DFT results

[r²SCAN] orthorhombic Li₃FeN₂ (lithium nitridoferrate(III)) (Ibam), 4 GPa: net magnetization = 0.28 Bohr magnetons per atom
[r²SCAN] cubic W (wolfram) (Im3̄m): cell volume per atom = 15.7 Å³ per atom; vs observed: volume = 15.85 Å³/atom (diffraction)